How well do first-principles methods describe HfFe6Ge6-type LuMn6Sn6?

Lattice constant a: calculated: GGA-PBEsol 5.353 Å; GGA-PBE 5.433 Å | lab: 5.507 Å
Lattice constant c: calculated: GGA-PBE 8.96 Å; GGA-PBEsol 8.818 Å | lab: 8.994 Å